{"formula": "LiMgSiS", "sg": "R-3m", "case": "neutral S vacancy, S-rich", "xc": "r2SCAN meta-GGA", "formation energy [eV]": 4.7}
{"formula": "LuGeSe3", "sg": "P21/c", "xc": "r2SCAN+D4", "mean atomic volume [Å³/atom]": 22}
{"formula": "YSc2Si2", "sg": "I4/mmm", "xc": "r2SCAN meta-GGA", "heat of formation [eV/atom]": -0.7}
{"formula": "LaCu3S3", "sg": "Pnma", "xc": "HSE06+D3", "computed VBM–CBM gap [eV]": 1.9}
{"formula": "SrCu2O4", "sg": "P4/mnc", "case": "(100) slab", "xc": "the study of adsorption in HSE06+D4 (starting from r2SCAN's structures)", "E_ads of OH (HSE06+D4) [eV]": 2.24}
{"formula": "AgAl5S8", "sg": "P-42m", "xc": "r2SCAN+rVV10", "heat of formation [eV/atom]": -1.1}
{"formula": "LiGaAlSbO6", "sg": "Pna21", "xc": "r2SCAN meta-GGA", "mean atomic volume [Å³/atom]": 10}
{"formula": "Ba4Sr2Mg2MnTiMo2O18", "sg": "Immm", "xc": "r2SCAN+U", "heat of formation [eV/atom]": -2.9}
{"formula": "MnNiSn", "sg": "Cmcm", "case": "(011) slab", "xc": "r2SCAN meta-GGA", "workfunction [eV]": 4.3}
{"formula": "Hf2GeSiO8", "sg": "I-4m2", "xc": "an optimally tuned hybrid (PBE-based, with a spin-orbit correction)", "min. direct gap minus E_g (optimally tuned hybrid DFT) [eV]": 0.00}
{"formula": "Ba2HfSnO6", "sg": "Fm-3m", "xc": "HSE06 with spin-orbit coupling where it matters, over all directions", "average electron effective mass [m_e]": 0.37}
{"formula": "Pb2YSbO6", "sg": "P21/c", "xc": "r2SCAN meta-GGA", "mean atomic volume [Å³/atom]": 15, "experimental value": "Pb2YSbO6 (C2/c): volume = 14.33 Å³/atom (300 K, diffraction)"}
{"formula": "MgZrO3", "sg": "R3c", "case": "(01-12) slab", "xc": "r2SCAN meta-GGA", "remark": "may be polar", "surface energy per unit area [J/m²]": 1.9}
{"formula": "LiY7Ni7TiF40", "sg": "P1", "xc": "r2SCAN+U", "ρ [g/cc]": 3.92, "E_hull (compound itself excluded from the hull) [meV atom⁻¹]": 84}
{"formula": "LaFe3", "sg": "Cmcm", "xc": "r2SCAN meta-GGA", "computed VBM–CBM gap [eV]": 0.0}
{"formula": "Sr2Ni2SiP", "sg": "Cmc21", "xc": "r2SCAN meta-GGA", "heat of formation [eV/atom]": -0.8}